PBEsol gives K2SCl4Br2 (I4/m) a hole mass (harmonic mean over directions) of 1.391 m_e, a shear modulus (Hill average) of 5.97 GPa, a Young's modulus (Hill average) of 15.73 GPa, an elastic constant C11 of 25.23 GPa, an elastic constant C12 of 6.75 GPa and an elastic constant C13 of 11.21 GPa.
PBEsol gives Ba3Pd3Zn3GaSi2 (Cm) a density of states within about 0.4 eV of the Fermi level of 0.579 states/eV per atom and a highest zone-centre vibration of the computed cell of 313.6 cm⁻¹.
HSE06 gives Hf2Mn3Ir (R-3m) (remark: not the ground state) a lowest optical phonon at the zone centre (negative if imaginary) of 79.76 cm⁻¹.
r²SCAN predicts that Ti5In (P-62m) (+1% biaxial strain in the (0001) plane) has a strain normal to the (0001) plane of -0.626 %.
PBEsol predicts that CaMg2CdO4 (Cmmm) has a formation energy of -2.28 eV/atom.
WC gives TiPSe (Immm) a density of states within about 0.2 eV of the Fermi level of 0.170 states/eV per atom.
MACE-MPA-0 (machine-learned potential) predicts that Al5As3Bi2 (R3m) (in the unit cell of Al5As3Sb2) (remark: without LO-TO splitting) has a highest zone-center phonon frequency of 376 cm-1.
LDA predicts that Lu3SeP2 (Immm) has a density of states within about 0.2 eV of the Fermi level of 0.230 states/eV per atom.
r²SCAN gives Mg2RuGa3 (R-3m) a volume of 16.4 Å³/atom.
PBEsol gives Co3Ga2Ge2 (Immm) a volume of 12.8 Å³/atom.
HSE06 predicts that YZnP (P-6m2) has a volume of 18.4 Å³/atom.
r²SCAN predicts that Mg2Sn2Se3Te (Cm) has a volume of 25.8 Å³/atom.
r²SCAN gives CaIn2Sn2 (P-3m1) (on the lattice of CaIn2Ge2) a theoretical band gap of 0.00 eV.
PBEsol gives LaLu2Cu (P4mm) (remark: without LO-TO splitting) a highest zone-center phonon frequency of 128 cm-1.
r²SCAN predicts that TaNb2Mo3Al2 (C2) has a density of states within about 0.2 eV of the Fermi level of 0.896 states/eV per atom.
MACE-MPA-0 (machine-learned potential) predicts that La2Ni3Ge (P-6m2) has an elastic constant C44 of 26.62 GPa, a Poisson's ratio (Hill average) of 0.366, a longitudinal speed of sound in a polycrystal of 3.969 km/s, a transverse speed of sound in a polycrystal of 1.827 km/s and an elastic Debye temperature of 224.5 K.
HISS predicts that ZnAg (R-3m) (in the unit cell of AuAg) has a density of states within about 0.2 eV of the Fermi level of 0.242 states/eV per atom and a mean Fermi velocity of 14.11 10⁵ m/s.
PBEsol predicts that NaLiS (F-43m) has a lowest optical phonon at the zone centre (negative if imaginary) of 241.8 cm⁻¹, a mean electronic relative permittivity of 3.697, a long-wavelength refractive index (mean over directions) of 1.923 and a birefringence (extraordinary less ordinary index) of 0.000.
r²SCAN+rVV10 predicts that Ta2Si (P-3m1) has a volume of 17.5 Å³/atom.
r²SCAN predicts that MgZn2Ge3As6 (C2) has a lattice constant a of 12.91 Å, a lattice constant b of 5.662 Å, a lattice constant c of 8.104 Å, a density of 4.899 g/cm³, a mean distance to the nearest neighbour of 2.450 Å and a β of the conventional cell of 109.7 °.
HSE06 gives ceria (CeO2) (Fm-3m) (+1.5% biaxial strain in the (111) plane, other dimensions held) (remark: without LO-TO splitting) a highest zone-center phonon frequency of 431 cm-1. As measured, unstrained CeO2 (fluorite, Fm-3m) has a highest zone-centre phonon of 465 cm⁻¹.
r²SCAN+SOC gives VSiC2 (R3m) (in the unit cell of MoSiC2) a density of states within about 0.2 eV of the Fermi level of 0.544 states/eV per atom and a mean Fermi velocity of 2.346 10⁵ m/s.
HSE06 predicts that Ga4C3 (R-3m) (+1.6% (0001) biaxial strain) has a strain normal to the (0001) plane of -0.704 %.
HSE06 predicts that TiSn2O6 (P-31m) has a theoretical band gap of 3.98 eV.
MACE-MPA-0 (machine-learned potential) predicts that MgGa2HfO6 (R3) has a shear modulus (Hill average) of 70.32 GPa, a Young's modulus (Hill average) of 183.8 GPa, an elastic constant C11 of 285.8 GPa, an elastic constant C12 of 133.7 GPa, an elastic constant C13 of 89.29 GPa and an elastic constant C33 of 244.4 GPa.
PBEsol gives Mg2In2O5 (R3m) (-1.5% uniaxial strain along [0001]) a volume of 12.9 Å³/atom.
LDA predicts that InTaO4 (Cmmm) has a formation energy of -2.68 eV/atom.
r²SCAN gives Cd2HgZnSe3S (Pmm2) (-1.2% (001) biaxial strain) an energy relative to the unstrained cell of 1.217 meV/atom and a mean in-plane stress, positive in tension of -0.625 GPa.
r²SCAN+SOC predicts that Ti3IrGa5 (P-62m) (in the unit cell of Zr3IrGa5) has a density of states within about 0.2 eV of the Fermi level of 0.608 states/eV per atom.
HSE06 gives AgInSnTe3Se (P1) a theoretical band gap of 1.37 eV.
PBEsol predicts that YTi2N3 (P-3m1) has an elastic constant C33 of 459.9 GPa, an elastic constant C44 of 187.7 GPa, a Drude plasma energy (mean over directions) of 5.225 eV, a Drude plasma energy (in the basal plane) of 5.419 eV, a Drude plasma energy (along c) of 4.814 eV and a resistivity times mean free path, ρλ (mean over directions) of 11.04 10⁻¹⁶ Ω m².
r²SCAN gives LaWO4 (Cmmm) a lowest optical phonon at the zone centre (negative if imaginary) of -84.33 cm⁻¹.